Within r2SCAN, Ga$_{6}$P$_{5}$As in P$\bar{4}$m2 is found to have a volume per atom of 20.6 A^3/atom.
Within r2SCAN, Ba2LaRuO6 in R-3 (-1% uniaxial strain along [11-20]) (remark: not the ground state) is found to have a volume per atom of 15.7 A^3/atom. Experiment gives unstrained Ba2LaRuO6 (P-1) a volume of 15.59 Å³/atom (diffraction).
SnPb$_{3}$C$_{2}$Ge$_{2}$ in Pmm2 (-0.8% biaxial strain in the (001) plane) was studied in r2SCAN, where its volume per atom equals 24.0 A^3/atom.
Within r2SCAN, NaLiCu$_{2}$S$_{2}$ in Imm2 is found to have a volume per atom of 16.4 A^3/atom.
Ti2MoAlN2 in Imm2 (at 8 GPa) was studied in r2SCAN, where its volume per atom equals 11.5 A^3/atom.
LaRhPt in Imma was studied in r2SCAN, where its volume per atom equals 19.3 A^3/atom.
ordered Hf$_{0.5}$Zr$_{1.5}$In in P$\bar{3}$m1 was studied in r2SCAN-L, where its volume per atom equals 22.2 A^3/atom.
Within PBEsol, La$_{2}$PdSi$_{3}$ in Pmm2 (+1% biaxial strain in the (001) plane) is found to have a volume per atom of 21.6 A^3/atom.